DD-RSH-CAM with spin-orbit coupling predicts that LuGaO3 (lutetium gallium oxide) [P63/mmc, No. 194] has a theoretical energy band gap of 5.6 eV.
Experimentally, Bi2O3 (β, tetragonal, P-421c) has a band gap of 2.58 eV. HSE gives Bi2O3 (bismuth oxide) [Cmc21, No. 36] a theoretical direct band gap of 3.06 eV.
r²SCAN predicts that Zr6RuSb2 (zirconium ruthenium antimonide) [P-62m, No. 189] has a density ρ of 7.56 g/cc, a signed distance to the hull of all other phases (positive above) of 7 meV atom⁻¹, a crystal binding energy relative to isolated atoms of 5.72 eV atom⁻¹ and a DOS at the Fermi level of 0.96 per eV per atom.
Experimentally, SrTe (Fm-3m) has a smallest direct gap of 3.6 eV (optical spectroscopy). HSE predicts that CsCl-type SrTe has a theoretical energy band gap of 1.1 eV.
r²SCAN+rVV10 predicts that K4HfMn2As4 (potassium hafnium manganese arsenide) [I-42m, No. 121] has a formation enthalpy of -0.7 eV atom⁻¹.
As measured, InBr (orthorhombic, Cmcm) has a density of 4.96 g/cm³. r²SCAN+rVV10 gives InBr (indium bromide) [Pm-3m, No. 221] a density ρ of 5.35 g/cc and a crystal binding energy relative to isolated atoms of 2.76 eV atom⁻¹.
r²SCAN+rVV10 gives NiMnO2(OH)2 [C2/m, No. 12] a density ρ of 4.41 g/cc and a crystal binding energy relative to isolated atoms of 4.56 eV atom⁻¹.
GGA-PBE gives Na3TaSe4 (sodium tantalum selenide) [I-43m, No. 217] a theoretical direct band gap of 1.65 eV.
r²SCAN gives Ca4Nb2O9 (calcium niobium oxide) [P3, No. 143] a density ρ of 4.09 g/cc, a signed distance to the hull of all other phases (positive above) of 53 meV atom⁻¹ and a crystal binding energy relative to isolated atoms of 6.31 eV atom⁻¹.
GGA-PBE predicts that Ge2TeS [Cm] has a formation enthalpy of -0.1 eV atom⁻¹.
r²SCAN+U+rVV10 gives Li13Cr5O18 [P-1] a maximum local magnetic moment of 1.63 μB, a spontaneous magnetization of 0.28 T and an energy gain of the FM state over the most stable alternative spin configuration of 2 meV per magnetic atom.
r²SCAN+rVV10, harmonic predicts that TlCuS (thallium copper sulfide) [P4/nmm, No. 129] has a lowest zone-center optical phonon frequency from r2SCAN (imaginary modes shown as negative) of 34 cm⁻¹, a highest zone-centre mode frequency from r²SCAN, neglecting LO–TO splitting of 274 cm⁻¹, a r2SCAN minimum phonon frequency ω_min over cell-doubling modes (< 0 if imaginary) of 19 cm⁻¹, a phonon ω_min (r2SCAN, negative if imaginary, else 0) of 0 cm⁻¹, a highest frequency in the r²SCAN phonon dispersion of 274 cm⁻¹ and an average phonon frequency ⟨ω⟩ calculated with r2SCAN of 112 cm⁻¹.